DFT results

Task: estimate the r²SCAN+rVV10 result for S (Pbam) (ε_[001] = -1%, uniaxial).
Answer: calculated bandgap 0.00 eV
Measurements on unstrained S (Fddd) find a band gap of 2.6 eV (300 K).

Task: estimate the DFT (PBE) result for PbSi$_3$C$_2$Ge$_2$ (Pm) (ε_[001] = +1%, uniaxial).
Answer: calculated bandgap 0.00 eV

Task: estimate the DFT (r2SCAN) result for InSbTe$_3$ (Cm) (P = 2 GPa).
Answer: calculated bandgap 0.00 eV

Task: estimate the PBE+D3(BJ) result for In3GaSe3S (P3m1).
Answer: calculated bandgap 0.41 eV

Q: What does DFT (PBEsol) give for Cu$_2$In$_2$SSe$_3$ (C2)?
A: The calculated bandgap is 0.00 eV.
As measured, CuInSe1.5S0.5 (alloy, I-42d) has a band gap of 1.1 eV (film, 295 K, optical transmission).

Q: What does PBE+D3(BJ) give for W3MoSe8 (P-6m2) (-3% biaxial strain in the (0001) plane)?
A: The calculated bandgap is 0.80 eV.

Q: What does hybrid DFT (HSE06) give for Ba2TiSnO6 (P4/mmm)?
A: The calculated bandgap is 3.97 eV.

Task: estimate the PBE+D3(BJ) result for WS2 (P63/mmc) (-1.2% biaxial strain in the (0001) plane).
Answer: calculated bandgap 0.89 eV
In the lab, WS2 (P63/mmc) shows a band gap of 1.3 eV (single crystal, p-type).

Task: estimate the WC result for zincblende InP (F$\bar{4}$3m) ((001) biaxial strain, ε = +1%).
Answer: calculated bandgap 0.43 eV
When unstrained InP (cubic (-43m), F-43m) is measured, the band gap is 1.35 eV.

Task: estimate the DFT (PBEsol) result for Ga$_3$Al$_5$N$_8$ (P3m1) (ordered P3m1 structure with 38% unlike-atom pairs).
Answer: calculated bandgap 3.05 eV

Task: estimate the hybrid DFT (HSE06) result for LaPbAlTiO$_6$ (P4$_2$/mmc).
Answer: calculated bandgap 3.42 eV

Q: What does DFT (r2SCAN) give for Heusler Co2MnSb (Fm-3m)?
A: The calculated bandgap is 0.00 eV.

Q: What does DFT (PBE) give for Sn$_2$BiTaO$_6$ (Pmm2)?
A: The calculated bandgap is 1.75 eV.

Q: What does RPBE give for Cu2InAlO4 (P-3m1)?
A: The calculated bandgap is 0.60 eV.

Q: What does PBE0@PBE give for BiTeI (P2$_1$/c) (at the lattice parameters of AuTeI)?
A: The calculated bandgap is 1.11 eV.
In the lab, unstrained BiTeI (trigonal polar layered, P3m1) shows a band gap of 0.36 eV (optical spectroscopy).

Task: estimate the PBE+rVV10L result for thortveitite-type Mg$_2$As$_2$O$_7$.
Answer: calculated bandgap 3.38 eV

Task: estimate the HSE06@PBE result for a sheet of GeS (+2% biaxial strain in its plane).
Answer: calculated bandgap 2.59 eV

Q: What does hybrid DFT (HSE06) give for SbFeO$_3$ (R3m)?
A: The calculated bandgap is 3.27 eV.

Q: What does HSE06@PBE give for hexagonal La2O3 (P-3m1)?
A: The calculated bandgap is 5.79 eV.
In experiments on La2O3 (P-3m1), the band gap is 5.5 eV.

Task: estimate the hybrid DFT (HSE06) result for SnSi$_5$Ge$_6$ (C2).
Answer: calculated bandgap 1.05 eV

Task: estimate the DFT (PBE) result for Sn3Sb2 (Pn-3m) (+1% biaxial strain in the (001) plane).
Answer: calculated bandgap 0.00 eV
Experimentally, unstrained Sn3Sb2 (phase not stated) has a band gap of 0 eV (a metal, no gap).

Q: What does BLYP give for WMoS$_4$ (P$\bar{6}$m2) (P = 6 GPa)?
A: The calculated bandgap is 0.53 eV.
In experiments on WMoS4 (alloy, P63/mmc) at ambient pressure, the band gap is 1.4 eV (photoluminescence at ambient conditions).

Q: What does hybrid DFT (HSE06) give for Cd$_3$PbSe$_4$ (Amm2) (at the lattice parameters of Cd$_3$PbS$_4$) (remark: doubtful: a control may not isolate what it is meant to, or may not be quite as described)?
A: The calculated bandgap is 0.31 eV.

Q: What does DFT (r2SCAN) give for Ge$_2$SnSiO$_8$ (Pmmm)?
A: The calculated bandgap is 2.39 eV.

Task: estimate the HSE06@PBE result for CsRbSn$_2$Cl$_6$ (P4/mmm).
Answer: calculated bandgap 1.09 eV

Task: estimate the DFT (r2SCAN) result for Li$_2$CdMn$_3$O$_8$ (R$\bar{3}$m).
Answer: calculated bandgap 1.73 eV

Q: What does DFT (PBEsol) give for IrCu$_2$Al$_6$ (P2/m) (P = 4 GPa)?
A: The calculated bandgap is 0.00 eV.

Task: estimate the DFT (LDA) result for zincblende CdS (P = 3 GPa).
Answer: calculated bandgap 0.86 eV
As measured, CdS (zincblende, F-43m) at ambient pressure has a band gap of 2.4 eV (300 K, direct).

Task: estimate the mBJ result for Ag3InS2 (Ibam).
Answer: calculated bandgap 0.72 eV

Q: What does WC give for NbCrN$_2$ (Pmm2) (ε_[001] = +1.2%, uniaxial)?
A: The calculated bandgap is 0.00 eV.

Task: estimate the DFT (LDA) result for Cd$_2$SeTe (P3m1) ((0001) biaxial strain, ε$_∥$ = +1.6%, ε$_⊥$ = 0).
Answer: calculated bandgap 0.00 eV

Task: estimate the DFT (PBEsol) result for SnGe6C (P3m1) (+2% uniaxial strain along [0001]).
Answer: calculated bandgap 0.00 eV